Simulation summary

Formula & Space group & System & Method & Remark & Result & measured \\
\hline
Kr & R$\bar{3}$m & - & HSE06+D3 & - & theoretical direct gap E$_g$,dir 8.647 eV; total energy relative to the hexagonal close-packed (A3) phase -0.40 meV per atom & Kr (Fm-3m): band gap 11.59 eV \\
Nd$_3$FeSn & Pm$\bar{3}$m & on the lattice of Sc3FeSn & MVS & doubtful & magnetic moment 2.04 Bohr magnetons per atom & - \\